First-principles data

| Formula | Space group | System | experimental value | Functional | Remark | Result |
|---|---|---|---|---|---|---|
| monoclinic FeTi4Sn3O16 | C2/m, monoclinic | - | - | r²SCAN+U | - | density 5.38 g/cm³ |
| Na2HgSiO4 | Pc | - | - | HSEsol | - | volume 13.7 Å³/atom |
| tetragonal Ta5SeS | P4/nmm, tetragonal | - | - | r²SCAN+D4 | - | density 13.41 g/cm³; energy above competing phases 26 meV/atom; states at Fermi level 0.54 per eV per atom |
| Ba5La3Sb6 | P21 | - | - | r²SCAN+rVV10 | - | shear modulus 23 GPa; Young's modulus 57 GPa |
| hexagonal CoRuP2(10-13) | P63/mmc, hexagonal | no spin | - | r2SCAN meta-GGA | perhaps lowered by a distortion | surface energy 0.97 J/m2 |
| orthorhombic Ag13Cu4Te3I15 | Pmm2, orthorhombic | - | - | r²SCAN+rVV10 | - | density 5.87 g/cm³; energy above competing phases 75 meV/atom; cohesive energy 2.65 eV/atom; states at Fermi level 0.47 per eV per atom |
| monoclinic CsSi3P3 | C2/m, monoclinic | - | - | r²SCAN+rVV10 | - | formation energy -0.39 eV/atom |
| cubic ZrTe3O8 | Ia-3, cubic | - | - | HSEsol | - | calculated least direct gap 5.14 eV; density 5.61 g/cm³; energy above competing phases -14 meV/atom |
| 2H-molybdenum ditelluride | P63/mmc, hexagonal | - | - | G0W0@r²SCAN (with r²SCAN's spin-orbit coupling added) | - | calculated least direct gap by G0W0 with spin-orbit coupling 1.20 eV; calculated excess of the least direct gap over the band gap by G0W0 with spin-orbit coupling 0.13 eV |
| zinc-blende cadmium sulfide | F-43m, cubic | - | volume = 24.81 Å³/atom (diffraction) | r²SCAN+rVV10 | - | volume 25.0 Å³/atom |
| tetragonal Pb12Ti11TcO36 | P4mm, tetragonal | - | - | r2SCAN meta-GGA | - | bulk modulus 80 GPa |
| orthorhombic GdLuScH3O3 | Imm2, orthorhombic | - | - | r2SCAN meta-GGA | - | largest atomic moment 6.82 μB; magnetisation 0.00 T; lead of parallel spins over the best other order -2.9 meV per magnetic atom |
| ZnAlPS | R3m | Zn on Al's site | - | the study of a defect (r²SCAN, against HSE06's band edges, with one trapped carrier's self-interaction removed) | - | defect's formation energy in mid-gap, under the growth that favours it 0.23 eV |
| tetragonal Y4GaS3 | I4/mmm, tetragonal | - | - | r²SCAN+rVV10 | - | net magnetic moment 0.00 μB/atom |
| W16Mo15Os | Immm | - | - | r2SCAN meta-GGA | - | volume 15.7 Å³/atom |
| CdBeF4 | I41/amd | - | - | HSE06 hybrid DFT | - | calculated least direct gap 7.39 eV; calculated band gap with spin-orbit coupling 7.35 eV |
| orthorhombic Ra2CdO3(001) | Pnma, orthorhombic | - | - | HSE06, as a correction to r²SCAN+rVV10 | from the mean of two faces 1.0 eV apart | ionisation energy by HSE06 4.35 eV; electron affinity by HSE06 at the most stable face 1.56 eV |
| hexagonal BaTe (barium telluride) | P63/mmc, hexagonal | - | - | HSE06 hybrid DFT | - | calculated band gap 2.39 eV |
| orthorhombic NaFeO2 (sodium ferrite) | Pmmn, orthorhombic | (100) slab | - | r²SCAN+U+rVV10 | - | surface energy 0.69 J/m2 |
| orthorhombic GaSI | Pca21, orthorhombic | - | GaSI (phase not stated): density = 3.74 g/cm³ | HSE06+D3 | - | calculated least direct gap 3.26 eV; calculated band gap with spin-orbit coupling 2.95 eV; density 4.35 g/cm³; energy above competing phases -15 meV/atom |
| orthorhombic Ca2YMoO5N | Cmc21, orthorhombic | - | - | an optimally tuned hybrid (PBE-based, with a spin-orbit correction) | - | calculated excess of the least direct gap over the band gap, by the optimally tuned hybrid 0.13 eV |
| BaPbSe2 | C2/c | - | - | HSEsol | - | calculated least direct gap 2.17 eV; density 6.38 g/cm³; energy above competing phases 15 meV/atom |
| 4H-SiC | P63mc | (10-16) surface | SiC (hexagonal, P63mc): mean surface energy = 3 J/m² | r2SCAN meta-GGA | may be polar | surface energy 3.49 J/m2 |
| orthorhombic Gd2O2(CO3) (gadolinium oxycarbonate) | Pnma, orthorhombic | - | - | r²SCAN+U ΔSCF, scaled to measurement | - | estimated energy of Ce³⁺'s lowest 4f-5d absorption 3.14 eV |